Simulation summary

Formula; Symmetry; System; Method; Remark; Result; experiment
rock-salt indium(III) phosphide; -; -; GFN1-xTB (tight binding); -; "shear modulus (VRH average) 50.52 GPa; Young's modulus E in the Hill approximation 129.8 GPa; ΔE relative to the WZ phase -17.91 meV per atom; Poisson's ratio (Voigt–Reuss–Hill average) 0.284; polycrystalline longitudinal sound velocity 5.270 km s⁻¹; polycrystalline transverse sound velocity 2.894 km s⁻¹"; "InP (F-43m): shear modulus = 34.3 GPa (isotropic average of measured elastic constants), Young's modulus = 89 GPa, longitudinal speed of sound = 5.13 km/s, transverse speed of sound = 3.08 km/s; InP (zincblende, F-43m): Poisson's ratio = 0.369 (300 K, stress and strain within {111} plane; derived from measured elastic constants, ultrasonic wave velocity)"
Ga2Al3P4As; #160; -; PET-MAD-S 1.6 (machine-learned potential); without LO-TO splitting; highest-frequency Γ mode without LO–TO splitting 465 cm^-1; -
c-boron monophosphide; -; -1.5% axial strain along [111] at fixed cross-section; PBE+D3; -; "E(ε) − E(0) 3.337 meV per atom; uniaxial stress (tension positive) -6.114 GPa"; -
Al2CuNi; #123; biaxially strained by +2.4% in the (001) plane; PW91; -; "electronic density of states near the Fermi level (within about 0.2 eV) 0.263 states/eV per atom; Fermi velocity averaged over the Fermi surface 8.701 10⁵ m/s; E(ε) − E(0) 5.854 meV per atom; avg. in-plane stress (+ = tension) 2.765 GPa"; -
VMnLiF6; #102; -; r2SCAN; -; average volume per atom 11.5 Å^3/atom; volume = 11.72 Å³/atom (293 K, diffraction)
Mg5Pb; R32; -; PW91; doubtful; electronic density of states near the Fermi level (within about 0.2 eV) 0.477 states/eV per atom; -
FeGeSi; #69; biaxially strained by +3% in the (001) plane, cell otherwise fixed; PBEsol; -; "electronic density of states near the Fermi level (within about 0.4 eV) 0.495 states/eV per atom; largest single-site spin moment (m_max) 1.211 μ_B; E(ε) − E(0) 27.87 meV per atom; avg. in-plane stress (+ = tension) 10.81 GPa"; -
ReLa3O8; #63; -; PBE; -; mh* (harmonic average over directions) 3.095 mₑ; -
Cs2Mn3N2Se; P6/mmm; -; PBE; "not the ground state; doubtful"; average volume per atom 32.8 Å^3/atom; -
Na2SiO3 (disodium metasilicate); #36; biaxially strained by +2% in the (010) plane, cell otherwise fixed; WC; -; "E(ε) − E(0) 4.551 meV per atom; avg. in-plane stress (+ = tension) 2.684 GPa"; -
SnSiGe2; R3m; +3% biaxial strain in the (0001) plane, other dimensions held; PBE; -; "electronic density of states near the Fermi level (within about 0.2 eV) 0.070 states/eV per atom; E(ε) − E(0) 18.18 meV per atom; avg. in-plane stress (+ = tension) 3.628 GPa"; -
Al3CuNi3Pt; #99; -; r2SCAN; doubtful: it includes the strain energy of another functional's geometry; enthalpy of formation -0.61 eV/atom; -
In2AlN2As; P3m1; -; PBEsol; -; "crystallographic density Dx 5.846 g/cm3; avg. NN distance rNN 2.124 Å; a-axis lattice constant 3.220 Å; unit-cell parameter c 11.37 Å; average N-site bond length (4 nearest neighbors) 2.053 Å"; -
AgAuMg2; #225; -; LDA; -; "electronic density of states near the Fermi level (within about 0.2 eV) 0.259 states/eV per atom; Fermi velocity averaged over the Fermi surface 12.92 10⁵ m/s"; -
Co3RhSi4; #146; biaxially strained by +2.4% in the (0001) plane, cell otherwise fixed; PBE; -; "avg. NN distance rNN 2.357 Å; minimum distance from Rh to its nearest neighbors 2.415 Å; longest center-to-vertex distance in the Rh coordination polyhedron 2.838 Å"; -
ordered RuGe0.25Sn0.75; #146; -; SevenNet-l3i5 (machine-learned potential); -; enthalpy of formation -0.08 eV/atom; -
fluorite-type strontium difluoride; -; biaxially strained by +1% in the (110) plane; PBEsol; -; "crystallographic density Dx 4.300 g/cm3; avg. NN distance rNN 2.497 Å; minimum distance from F to its nearest neighbors 2.497 Å; longest center-to-vertex distance in the F coordination polyhedron 2.517 Å; (110) out-of-plane strain -0.850 %"; unstrained SrF2 (Fm-3m): density = 4.24 g/cm³ (theoretical full density)
high tridymite (silicon dioxide); -; biaxially strained by -3% in the (11-20) plane; PET-OMAD-S (machine-learned potential); -; average volume per atom 16.6 Å^3/atom; unstrained SiO2 (P63/mmc): volume = 15.23 Å³/atom (diffraction)
ZnCl2; P42/mnm; -; PBE; -; "crystallographic density Dx 3.328 g/cm3; avg. NN distance rNN 2.402 Å; a-axis lattice constant 6.195 Å; unit-cell parameter c 3.543 Å; average Zn-site bond length (6 nearest neighbors) 2.521 Å"; ZnCl2 (tetragonal): density = 2.91 g/cm³ (298 K)
ZnY2P2Br2; #160; -; PBE; -; enthalpy of formation -1.18 eV/atom; -
In2AsSb; P-4m2; -; rSCAN; -; average volume per atom 31.7 Å^3/atom; -
MoTiS4; #10; -; LDA; -; electronic density of states near the Fermi level (within about 0.2 eV) 0.526 states/eV per atom; -
AgCo; #187; uniaxial strain ε = -3.6% along [1-100]; PBEsol; -; "electronic density of states near the Fermi level (within about 0.2 eV) 1.169 states/eV per atom; Fermi velocity averaged over the Fermi surface 2.936 10⁵ m/s; spin polarisation in the vicinity of the Fermi level -75.29 %; largest single-site spin moment (m_max) 1.766 μ_B; E(ε) − E(0) 9.419 meV per atom; uniaxial stress (tension positive) -5.303 GPa"; -
NbGaSr3O7; #107; biaxially strained by -2% in the (001) plane; MACE-MPA-0 (machine-learned potential); -; average volume per atom 14.2 Å^3/atom; -